In the lab, C (graphene monolayer, P63/mmc) shows a work function of 4.4 eV (monolayer, UPS).
Task: estimate the HSE03 result for an atomically thin sheet of hexagonal graphite (C) (2 ML) (remark: doubtful).
Answer: electron work function 4.33 eV

When TaN (phase not stated) is measured, the work function is 4.3 eV (film, approximate, gate metal).
Task: estimate the PBE result for the (11-20) surface of θ-TaN (space group P-6m2) (8.9 Å film).
Answer: electron work function 4.45 eV

Q: What does PBE give for the NbAs2 (100) surface (space group C2/m, no. 12) (film 4.1 angstroms in thickness)?
A: The electron work function is 4.97 eV.

Task: estimate the LDA result for the HgSbTe2 (11-20) surface (space group P-6m2, no. 187) (film 7.7 angstroms in thickness).
Answer: electron work function 4.69 eV